With PET-OMat (a learned potential that was trained on PBE), at its own relaxed structure and not DFT's, we obtain for Fe2P-type Pd2Ge a formation energy per atom of -0.53 eV per atom.

Calculations on CsIO3 (R3m) with BLYP yield a formation energy per atom of -0.89 eV per atom. As measured, CsIO3 (phase not stated) has a formation enthalpy of -526.3 kJ/mol (298 K).

With DFT (r2SCAN), we obtain for zinc-blende ZnS (F-43m) an E_coh of 3.18 eV per atom. In the lab, it shows a cohesive energy of 609 kJ/mol (zinc blende).

With vdW-DF-cx, we obtain for hexagonal lanthanum sesquioxide (No. 164) a bulk modulus of 123 GPa. Measurements on it find a bulk modulus of 113 GPa (A-type hexagonal).

With hybrid DFT (HSE06), we obtain for rock-salt sodium fluoride (No. 225) (at the r²SCAN equilibrium geometry) a calculated E_gap of 8.64 eV. When it is measured, the band gap is 11.5 eV (approximate).

Calculations on tetragonal Pb2MnO4 (No. 114) with DFT-PBE yield a unit-cell parameter a of 13.062 Å and a cell parameter along the c axis of 5.203 Å. In experiments on it, a = 12.773, c = 5.142 Å (diffraction).

Calculations on γ-CuTi-type TiAg with BEEF-vdW, with its ensemble's spread yield a formation energy per atom of -0.04 eV per atom. Measurements on it find a formation enthalpy of -0.01658 eV/atom (powder, direct synthesis calorimetry).

Calculations on NaCl (common salt) with vdW-DF-cx yield a long-wavelength transverse optical (TO) phonon frequency of 170 cm^-1. When it is measured, the zone-centre TO phonon is 164 cm⁻¹ (300 K, reststrahlen frequency).

With r2SCANh, we obtain for orthorhombic BaSn2S5 (No. 56) (r2SCAN+rVV10 optimized structure) a calculated smallest direct band-gap energy Eg,dir of 2.62 eV.

Calculations on NaYbS2 (R-3m) (on the r2SCAN structure) with HISS yield a calculated E_gap of 2.93 eV. When NaYbS2 (R-3m) is measured, the optical gap is 2.7 eV (roughly, at an unstated temperature, by optical absorption).

Calculations on Bi2MnTe4 (R-3m) with optB86b-vdW (remark: in its own antiferromagnetic order) yield a magnetization M of 0.00 Bohr magnetons per atom.

Calculations on Nb2AlC MAX phase (P63/mmc) with r2SCAN0 yield a unit-cell parameter a of 3.089 Å and a cell parameter along the c axis of 13.859 Å. In experiments on it, a = 3.1, c = 13.8 Å (MAX phase).

Calculations on cubic UO2 (uranous oxide) (No. 225) with AM05 yield a bulk modulus of 218 GPa. As measured, it has a bulk modulus of 212 GPa (cubic, 293 K, polycrystal average from single-crystal data).

Calculations on triclinic KSbSe2 (No. 2) with r2SCAN+D4 yield a V/N of 30.7 A^3/atom. In the lab, KSbSe2 (P-1) shows a volume of 30.48 Å³/atom (diffraction).

Calculations on tetragonal terbium(III) phosphate with revTPSS yield a V/N of 12.2 A^3/atom. When TbPO4 (I41/amd) is measured, the volume is 12.13 Å³/atom (diffraction).

Calculations on orthorhombic Sb2Se3 (Pnma) with r2SCAN+D3 yield an εs of 72.2. Experiment gives it a static permittivity of 110 (approximate, at 10 GHz).